compound; space group; functional; remark; highest zone-center phonon frequency [cm⁻¹]; experiment
cubic silver oxide; Pn-3m, No. 224; DFT-PBEsol; without LO-TO splitting; 566; highest zone-centre phonon = 540 cm⁻¹ (powder, 300 K, far-infrared absorption)